1. trigonal In2MoO6 (space group P321, No. 150): r2SCANh formation energy -1.90 eV per atom
2. Tl5Hg2Te5 (space group C2/m): r2SCAN+rVV10 net magnetic moment 0.00 μB per atom
3. monoclinic La2Rh2Sn (space group C2/c, No. 15), (11-1) face: r²SCAN work function 3.21 eV
4. monoclinic RuPSe (space group P21/c, No. 14): r²SCAN volume 16.4 Å³ per atom
5. TaMn2B4 (space group Immm), pH: 7: a Pourbaix diagram (r2SCAN, with tabulated energies of ions and oxides) driving force to decompose in water at pH 7 and 1.23 V 6.03 eV per atom, share of its atoms other than O and H that dissolve or leave as gas at pH 7 and 1.23 V 57 %, volume of the solids with oxygen that it turns into at pH 7 and 1.23 V, over its own 1.6
6. CdZnSi2P4 (space group I-4): r²SCAN formation energy -0.33 eV per atom
7. tetragonal Ti5Te4 (space group I4/m, No. 87): r2SCAN+rVV10 shear modulus 30 GPa, Young's modulus 70 GPa
8. ZrNi3Ga2 (space group P6/mmm): r2SCAN, from the optical spectrum plasma energy of the free electrons 3.49 eV
9. orthorhombic HfGeS3 (space group Pnma, No. 62): r2SCAN+rVV10 shear modulus 18 GPa, Young's modulus 45 GPa
10. trigonal CaAs2O6 (space group P-31m, No. 162), temperature: 300: HSE lattice thermal conductivity in its best direction at 300 K by the Boltzmann equation in HSE06 23.18 W/(m K), mean lattice thermal conductivity with one isotope of each element at 300 K by the Boltzmann equation in HSE06 18.14 W/(m K), share of the heat-carrying phonons' scattering that is by four-phonon collisions at 300 K by the Boltzmann equation in HSE06 3.8 %, free path beyond which half of the heat is carried at 300 K by the Boltzmann equation in HSE06 39.3 nm, lattice thermal conductivity along a at 300 K by the Boltzmann equation in HSE06 23.18 W/(m K), lattice thermal conductivity along b at 300 K by the Boltzmann equation in HSE06 23.18 W/(m K)
11. hexagonal RbAg3Al2 (space group P6/mmm, No. 191), (21-30) face: r²SCAN work function 3.09 eV
12. LiSrN (space group P42/mmc): r2SCAN+rVV10 net magnetic moment 0.00 μB per atom
13. orthorhombic Y6CoBi2 (space group Imm2, No. 44): r2SCAN+rVV10 formation energy -0.56 eV per atom
14. trigonal Te: Boltzmann equation in r2SCAN+rVV10 share of the lattice thermal conductivity that is tunnelling between modes at 300 K by the Boltzmann equation in r2SCAN 2.61 %, ratio of the best direction's lattice thermal conductivity to the worst's at 300 K by the Boltzmann equation in r2SCAN 2.11, lattice thermal conductivity in its worst direction at 300 K by the Boltzmann equation in r2SCAN 1.18 W/(m K), mean width of the phonons, as a share of their frequency, at 300 K by the Boltzmann equation in r2SCAN 2.13 %, mean lattice thermal conductivity at 300 K by the Boltzmann equation in r2SCAN 1.62 W/(m K) [experiment: thermal conductivity = 2.3 W/(m K) (trigonal, 298 K)]
15. rhombohedral ScNbC2 (space group R-3m, No. 166): r²SCAN volume 11.8 Å³ per atom
16. monoclinic CoMnV4O12 (space group C2, No. 5): r2SCAN+U, with HSE06's ε∞ static dielectric constant 8.8
17. hexagonal Sc2BiP (space group P63/mmc, No. 194), (20-21) face: r2SCAN+rVV10 surface energy 1.12 J/m²
18. monoclinic Ti3Nb2Mo (space group P21/m, No. 11): isotropic Eliashberg theory in r2SCAN superconducting temperature by isotropic Eliashberg theory in r2SCAN 6.8 K
19. Ba2Cu(PO4)2 (space group C2/m): r2SCAN+U largest atomic moment 0.72 μB, magnetisation 0.00 T, lead of parallel spins over the best other order -10 meV per magnetic atom
20. LiSb3O8 (space group P21/c): r²SCAN formation energy -1.63 eV per atom
21. orthorhombic KLi2As (space group Pmmn, No. 59): HSE calculated band gap 1.44 eV
22. rhombohedral CaNi4O8 (space group R-3m, No. 166): r²SCAN density 4.34 g/cm³, energy above competing phases -22 meV/atom, cohesive energy 4.73 eV/atom
23. hexagonal Ba3Fe2TeO9 (space group P63mc, No. 186): r2SCAN+U shear modulus 58 GPa, Young's modulus 151 GPa
24. orthorhombic Ti3ZnO (space group Cmcm, No. 63): r²SCAN density 5.58 g/cm³, energy above competing phases 0 meV/atom, cohesive energy 4.96 eV/atom, states at Fermi level 0.61 per eV per atom